Nb2WTiC4 (R3m) was studied in HSE06 hybrid DFT, where its computed energy gap equals 0.00 eV.
the lonsdaleite silicon (10-11) surface (13.2 Å layer with hydrogen surface passivation) was studied in HSE12s, where its computed energy gap equals 1.32 eV. Measurements on bulk Si (4-layer polytype, P63/mmc) find a band gap of 1.2 eV (optical transmission).
Ca2BiF (P4/nmm) was studied in HSEsol+SOC, where its computed energy gap equals 0.97 eV.
A slab cut parallel to the (0001) plane of TaRu3 (approximately 9 Å thick, with Co on the outermost Ru sites) was studied in HSE06 hybrid DFT, where its computed energy gap equals 0.00 eV.
Within HSE06 hybrid DFT, CsRbNa4P2 (Pmm2) is found to have a computed energy gap of 0.83 eV.
ZrCuSn (P-6m2) was studied in SCAN+rVV10, where its computed energy gap equals 0.00 eV.
Within r2SCAN meta-GGA, Li2BaAs2 (I4/mmm) is found to have a computed energy gap of 0.33 eV.
Within DFT (PBEsol), the cesium tetrahydroborate (001) surface (F-43m) (10.8 Å thick film) is found to have a computed energy gap of 5.35 eV.
The (110) surface of HfNH (F-43m) (10.4 Å film) was studied in sX-LDA, where its computed energy gap equals 2.33 eV.
Within HSE06 hybrid DFT, CsNaTe (P4/nmm) is found to have a computed energy gap of 2.81 eV.
Within HSE06 hybrid DFT, the MnRhNiGa (110) surface (F-43m) (6.2 Å thick film) is found to have a computed energy gap of 0.00 eV.
Within DFT (PBEsol), the TaNb2Si2 (100) surface (P4/mbm) (10.0 Å thick film) is found to have a computed energy gap of 0.00 eV.
the Pd2Au2AgCu2 (001) surface (C2/m) (5.9 Å thick film) was studied in HSE06 hybrid DFT, where its computed energy gap equals 0.00 eV.
Within HSEsol, the MnFe2CoNi2 (110) surface (P4mm) (5.2 Å thick film) is found to have a computed energy gap of 0.00 eV.
Within HSE06 hybrid DFT, the Ca2PtAu (010) surface (Amm2) (3.9 Å thick film) is found to have a computed energy gap of 0.00 eV.
Within r2SCAN+D4, the CuIn3 (110) surface (P2_1/m) (7.1 Å thick film) is found to have a computed energy gap of 0.00 eV.